| Compound | Space group | Functional | Remark | Result | experimental value |
|---|---|---|---|---|---|
| L21 Cu2MnIn | - | DFT-LDA | - | total magnetic moment per atom 0.87 μB/atom | saturation moment per atom 1 μB |
| ZnBr2 | I41/acd | vdW-DF3-opt2 | - | lattice constant a 11.173 Å; lattice parameter c 21.937 Å | a = 11.389, c = 21.773 Å (diffraction) |
| BSb | F-43m | r²SCAN+D3 | - | enthalpy of formation 0.30 eV/atom | - |
| X2 phase Y2SiO5 | - | r2SCAN meta-GGA | - | ε_s 10.9 | static permittivity 10.39 (monoclinic, single crystal, along b, 296 K, multi-mode whispering gallery microwave resonator) |
| rhombohedral AgAsSe2 | R-3m, no. 166 | DFT (PBE) | - | enthalpy of formation -0.07 eV/atom | AgAsSe2 (phase not stated): formation enthalpy -54.4 kJ/mol, or -0.141 eV/atom (298 K, EMF) |
| YB6 | Pm-3m | SCAN | - | P-wave velocity 8.88 km s⁻¹; shear-wave speed 4.79 km s⁻¹; Debye characteristic temperature 678 K | Debye temperature 706 K (CaB6-type cubic, single crystal, calorimetric, low-temperature specific heat) |
| monoclinic AuCl3 | P21/c, no. 14 | PBE+D3 | - | enthalpy of formation -0.35 eV/atom | formation enthalpy -117.6 kJ/mol (298.15 K) |
| C15 ZrZn2 | Fd-3m | r²SCAN+D4 | - | lattice constant a 7.335 Å | a = 7.381 Å (MgCu2 type) |
| HgCdSBr | Cmmm | LAK | - | enthalpy of formation -0.34 eV/atom | - |
| wurtzite-stannite Cu2MgSiS4 | - | r²SCANh | - | lattice constant a 7.545 Å; b 6.414 Å; lattice parameter c 6.171 Å | a = 7.563, b = 6.448, c = 6.179 Å (293 K, diffraction, on the paper's own axes) |
| Ni3Si | Pm-3m | revTPSS | - | V/N 10.3 Å^3/atom | - |
| sphalerite-type CdSe | - | PBE+D3 | - | lattice constant a 6.111 Å | a = 6.05 Å (sphalerite, 298 K) |
| InP | - | DFT (PBE) | - | shear modulus (isotropic average) 31.2 GPa; tensile modulus (isotropic) 79.7 GPa; Poisson's ratio (polycrystalline average) 0.277; single-crystal elastic constant C11 86.8 GPa; single-crystal elastic constant C12 45.8 GPa; single-crystal elastic constant C13 45.8 GPa | shear modulus 34 GPa, Young's modulus 92 GPa (zincblende, single crystal, 300 K, any direction within (111) plane, derived from measured elastic constants, ultrasound velocity), Poisson's ratio 0.292 (isotropic average of measured elastic constants), C11 101.1 GPa (298 K), C12 56.1 GPa |
| braunite (Mn7SiO12) | - | LAK | - | spin moment at the Mn site 4.16 μ_B | - |
| claudetite (As2O3) | P21/c, no. 14 | PBE0 | - | enthalpy of formation -1.21 eV/atom | formation enthalpy -313 kcal/mol for As4O6 (monoclinic, 298 K) |
| calcite CaCO3 | - | r2SCAN meta-GGA | - | enthalpy of formation -2.43 eV/atom | formation enthalpy -1207 kJ/mol (trigonal) |
| cubic Laves phase YAl2 | - | B3LYP | - | V/N 20.6 Å^3/atom | - |
| rhombohedral NaInO2 | R-3m, no. 166 | vdW-DF3-opt2 | - | lattice constant a 3.255 Å; lattice parameter c 16.350 Å | a = 3.235 Å (rhombohedral delafossite, hexagonal setting) |
| hcp Sc | P63/mmc | revTPSS | - | compression modulus 57 GPa | bulk modulus 56.7 GPa (α, hcp, 300 K) |
| cubic ScNi2 | Fd-3m, no. 227 | BEEF-vdW | - | lattice constant a 6.942 Å | a = 6.926 Å (C15 Cu2Mg type) |
| orthorhombic LaAl | Cmcm, no. 63 | PBE0 | - | V/N 26.6 Å^3/atom | - |
| tetragonal MnSn2 | I4/mcm, no. 140 | r²SCAN, corrected for spin-orbit coupling | - | enthalpy of formation 0.02 eV/atom | formation enthalpy -27.4 kJ/mol (tetragonal, 298 K) |
| Fe2As | P4/nmm | AM05 | in its own antiferromagnetic order | total magnetic moment per atom 0.00 μB/atom | - |
| monoclinic P2Se5 | P21/c, no. 14 | vdW-DF3-opt2 | - | V/N 25.3 Å^3/atom | volume 26.97 Å³/atom (295 K, diffraction) |